r²SCAN+U run on FeVO3(OH) (space group Cc) finished: site magnetic moment (max.) = 3.90 μ_B, Js = 0.00 T, energy of the lowest non-ferromagnetic order relative to the ferromagnetic state = -72 meV per magnetic atom
r²SCAN+rVV10 run on K2PdP2 (space group Cmcm) finished: atomic volume = 24.0 A^3/atom [measured: volume = 26.05 Å³/atom (diffraction)]
r2SCAN meta-GGA run on LuPaO4 (space group R-3m) finished: net magnetization = 0.00 μB per atom
r2SCAN meta-GGA run on LiErO2 (space group I4_1/amd) finished: atomic volume = 12.2 A^3/atom [measured: volume = 12.53 Å³/atom (diffraction)]
r²SCAN+U run on Ca2FeWO6 (space group P-1) finished: atomic volume = 11.8 A^3/atom
DD-RSH-CAM with spin-orbit coupling run on CuAu-I GaAlAs2 finished: calculated Eg^dir − Eg (DD-RSH-CAM) = 0.09 eV
rev-vdW-DF2 run on ZnGeAs2 (space group P-4m2) finished: net magnetization = 0.00 μB per atom
r²SCAN+rVV10 run on SrSn2P2 (space group R-3m) finished: density ρ = 4.99 g/cm3, signed distance to the hull of all other phases (positive above) = -35 meV/atom, cohesion energy = 3.82 eV atom⁻¹
r2SCAN meta-GGA run on CsAg2In2Sn2 (space group R-3m) finished: atomic volume = 29.9 A^3/atom
r2SCAN meta-GGA run on NiB (space group P213) finished: K0 = 255 GPa
r²SCAN+U+rVV10 run on Na3MoCl6 (space group P-31c) (remark: the magnetic order is undecided) finished: site magnetic moment (max.) = 2.17 μ_B, Js = 0.14 T, energy of the lowest non-ferromagnetic order relative to the ferromagnetic state = 0.0 meV per magnetic atom
r²SCAN+rVV10 run on Rb3AlAs2 (space group Ibam) finished: density ρ = 3.57 g/cm3, signed distance to the hull of all other phases (positive above) = 10 meV/atom, cohesion energy = 2.70 eV atom⁻¹
HSEsol run on K2MgZnP2 (space group P-4m2) finished: heat of formation = -0.62 eV atom⁻¹
r2SCAN meta-GGA run on GdMg8Ag (space group C2/m) finished: net magnetization = 0.00 μB per atom
r2SCAN meta-GGA run on SrIn2As2 (space group P6_3/mmc) finished: density ρ = 5.44 g/cm3, signed distance to the hull of all other phases (positive above) = -62 meV/atom, cohesion energy = 3.27 eV atom⁻¹, total DOS at the Fermi energy = 0.00 per eV per atom
HSE06 hybrid DFT run on Pb2ZnF6 (space group I4/mmm) finished: net magnetization = 0.00 μB per atom
r2SCAN meta-GGA run on double perovskite Gd2ZnTiO6 finished: shear modulus of elasticity = 77 GPa, modulus of elasticity in tension = 202 GPa
r2SCAN meta-GGA run on Rb2La2Ti3O10 (space group I4/mmm) finished: K0 = 101 GPa
r2SCAN meta-GGA run on Ac2Pt2In (space group P4/mbm) finished: heat of formation = -1.10 eV atom⁻¹
DFT (PBE) run on Ta2Nb3Si2B (space group Ima2) finished: net magnetization = 0.00 μB per atom
r²SCAN+rVV10 run on CuFeSiO4 (space group I-4) finished: site magnetic moment (max.) = 3.64 μ_B, Js = 0.69 T, energy of the lowest non-ferromagnetic order relative to the ferromagnetic state = 8.3 meV per magnetic atom
r2SCAN meta-GGA run on BaIrPdAs2 (space group I4/mmm) finished: calculated Eg = 0.00 eV
r²SCAN+D4 run on Ge2O3Cl2 (space group R-3) finished: heat of formation = -1.52 eV atom⁻¹
r²SCAN+rVV10 run on Bi4Se3S3 (space group Pmn2_1) finished: heat of formation = -0.43 eV atom⁻¹